DFT-HSE06 predicts that orthorhombic Cd3CaO4 (Cmmm, #65) (+1% (001) biaxial strain, out-of-plane dimension fixed) has a theoretical band gap of 1.51 eV.
DFT-r2SCAN predicts that tetragonal Nb8V (I4/mmm, #139) (uniaxially strained by -1.6% along [001]) has a density of states within about 0.2 eV of the Fermi level of 1.413 states/eV per atom, an energy relative to the unstrained cell of 2.136 meV/atom and a uniaxial stress, positive in tension of -2.343 GPa.
DFT-PBEsol predicts that trigonal Mg3Pd4Ga2 (P-3m1, #164) (+2.4% (0001) biaxial strain) has a volume of 15.7 Å³ per atom.
GFN1-xTB (tight binding) gives trigonal In4GaScN6 (P3, #143) a bulk modulus of 77 GPa.
DFT-PBEsol gives tetragonal Fe5Co4Pt (P4/mmm, #123) (uniaxially strained by +2.4% along [001]) a volume of 11.5 Å³ per atom.
r²SCAN+D3(BJ) predicts that Bi4Ge3O12 (I4/mmm) (+4.5% uniaxial strain along [110], other dimensions held) has a median energy of the optical transitions of 6.776 eV, an energy relative to the unstrained cell of 20.90 meV/atom and a uniaxial stress, positive in tension of 12.32 GPa.
DFT-PBEsol gives trigonal Co6PtGe4 (P3m1, #156) (-1.5% (0001) biaxial strain) a strain normal to the (0001) plane of 1.903 %.
PET-OMat-S+D3(BJ) (machine-learned potential) predicts that tetragonal CsNa2VSe4 (I-42m, #121) has a volume of 30.7 Å³ per atom.
DFT-r2SCAN predicts that Sr3Ta2O8 (R-3m) (-2% uniaxial strain along [1-100]) has a lattice constant c of 20.22 Å, a density of 6.135 g/cm³, a mean distance to the nearest neighbour of 1.993 Å, a shortest distance from O to its first shell of neighbours of 1.841 Å, a longest distance from O to its first shell of neighbours of 1.859 Å and a mean transverse strain of 0.554 %.
TM predicts that wurtzite MgS (P63mc) has a volume of 22.4 Å³ per atom. Experiment gives MgS (Fm-3m) a volume of 17.61 Å³/atom (diffraction).
r²SCAN-L predicts that LuCu6Se8 (Fm-3m) (remark: doubtful: it includes the strain energy of another functional's geometry) has an energy of formation of -0.33 eV per atom.
DFT-HSE06 gives rhombohedral CdSiCl6 (R-3, #148) a theoretical band gap of 3.65 eV.